Calculated properties

Ag2MgSiS4 (I-4) was studied in DFT (r2SCAN), where its heat of formation equals -0.8 eV per atom.

K₇Ca₈PbBi₈Cl₄₈ (P1̄) was studied in HSEsol, where its heat of formation equals -1.8 eV per atom.

1T-TiS₂ (P3̄m1) was studied in rev-vdW-DF2, where its heat of formation equals -1.4 eV per atom. In experiments on TiS2 (P-3m1), the formation enthalpy is -407 kJ/mol (powder, thermochemical tables of Kubaschewski et al.).

L12 LaSn₃ (treated as non-magnetic) was studied in DFT (r2SCAN), where its heat of formation equals -0.6 eV per atom. In the lab, LaSn3 (Pm-3m) shows a formation enthalpy of -253.6 kJ/mol.